formula, symmetry, case, measured, theory, result
orthorhombic palladium disulfide, -, -, volume 18.99 Å³/atom (diffraction), "PET-OMATPES (a learned potential that was trained on r2SCAN), at its own relaxed structure and not DFT's", average volume per atom 20.1 Å3/atom
AsI₃ (arsenous iodide), R3̄, geometry from r2SCAN plus rVV10 nonlocal correlation, "band gap 2.08 eV (293 K, indirect, optical absorption)", PBE0, computed band-gap energy 3.48 eV
Cr23C6, Fm-3m, -, -, vdW-DF-cx, magnetic moment 0.00 μB/atom
Ag7PbP3S12, P21/c, -, -, DFT-LDA, cell parameter a 10.527 angstrom; unit-cell edge length b 9.611 angstrom; lattice constant c 20.711 angstrom; beta 119.00 deg